How well do first-principles methods describe AlICl6 (P21)?

### Volume
| source | value | notes |
|---|---|---|
| lab | 28.75 Å³/atom | diffraction |
| r²SCAN+D4 | 29.17 Å³/atom | calculated |
| r²SCAN+rVV10 | 28.38 Å³/atom | calculated |